- lead metavanadate (C222, no. 21): hybrid DFT (HSE06) computed band gap 3.69 eV; vs observed: PbV2O6 (Pnma): band gap = 2.6 eV
- Ba2SrCaS4 (P2/m): DFT-PBEsol frequency of the lowest Γ-point optical mode (negative values denote imaginary frequencies) 68.77 cm⁻¹, direction-averaged optical dielectric constant 5.088, lattice thermal conductivity (κ$_{xx}$ + κ$_{yy}$ + κ$_{zz}$)/3 at 300 K 4.057 W/m·K, isotropic average of the lattice thermal conductivity tensor at 300 K in the absence of isotopic disorder 4.077 W/m·K, n$_∞$ (orientational average) 2.256
- zirconium molybdate (Pmn2$_1$, no. 31), +2% uniaxial strain along [001]: DFT-PBEsol strain energy per atom 1.896 meV/atom, tension-positive uniaxial stress 1.644 GPa
- CaCd$_2$Zn$_2$Te$_5$ (R3m, no. 160): DFT (r2SCAN) harmonic mean of the directional hole effective masses 0.419 m_0
- Pd3O4 (Cmmm): DFT-PBEsol (remark: doubtful: two programs disagree under PBEsol) E$_{form}$ -0.24 eV per atom
- BaAgAl$_2$Si (Imm2, no. 44): DFT-PBEsol E$_{form}$ -0.32 eV per atom
- ramsdellite titania, on the lattice of ZrO2: DFT-PBEsol computed minimum vertical band gap 2.870 eV; vs observed: unstrained TiO2 (anatase, I41/amd): smallest direct gap = 3.98 eV (experiment quoted from earlier work)
- BaSrCu (I4mm, no. 107): DFT (r2SCAN) average DOS within approximately ±0.2 eV of the Fermi level 0.992 states/eV per atom, mean carrier speed at the Fermi energy 3.616 10⁵ m/s, intraband plasma frequency ω$_p$ (isotropic average) 3.427 eV, in-plane Drude plasma frequency 3.451 eV, Drude plasma energy ħω_p along the c axis 3.378 eV, product of resistivity and electron mean free path, averaged over directions 17.96 10⁻¹⁶ Ω m²
- CaMnSe$_2$O$_8$ (C2/m, no. 12), on the lattice of CaMnS2O8: DFT (r2SCAN) maximum spin magnetic moment on a single atom 4.330 μB
- TiWSi (I4mm): DFT-PBEsol average DOS within approximately ±0.2 eV of the Fermi level 0.499 states/eV per atom, mean carrier speed at the Fermi energy 3.743 10⁵ m/s, intraband plasma frequency ω$_p$ (isotropic average) 3.725 eV, in-plane Drude plasma frequency 3.503 eV, Drude plasma energy ħω_p along the c axis 4.133 eV, product of resistivity and electron mean free path, averaged over directions 16.01 10⁻¹⁶ Ω m²
- TiMoReS$_6$ (Cm, no. 8): DFT (LDA) average DOS within approximately ±0.2 eV of the Fermi level 0.201 states/eV per atom
- KTl$_2$TaSe$_4$ (I$\bar{4}$2m, no. 121): DFT-PBEsol ε$_s$ 16.0
- NaCaP (P4/nmm): PBEsol+SOC CBM effective mass 0.24 m_0
- K$_3$F$_2$Br (Immm, no. 71), +3% uniaxial strain along [100]: DFT (r2SCAN) frequency of the lowest Γ-point optical mode (negative values denote imaginary frequencies) 48.48 cm⁻¹, direction-averaged optical dielectric constant 2.137, n$_∞$ (orientational average) 1.462
- CsSnSb (P3m1, no. 156): PET-OMAD-S (machine-learned potential) (remark: doubtful: it relaxed to a cell whose proportions differ from the given one's by over 8%) E$_{form}$ -0.35 eV per atom
- Mo$_4$WRu (P4/mmm, no. 123): DFT-PBEsol average DOS within approximately ±0.2 eV of the Fermi level 0.986 states/eV per atom, arithmetic mean of the Voigt and Reuss shear moduli 112.3 GPa, Hill-averaged Young's modulus 298.5 GPa, elastic stiffness constant C$_{11}$ 436.8 GPa, elastic stiffness constant C$_{12}$ 218.5 GPa, elastic stiffness constant C$_{13}$ 222.6 GPa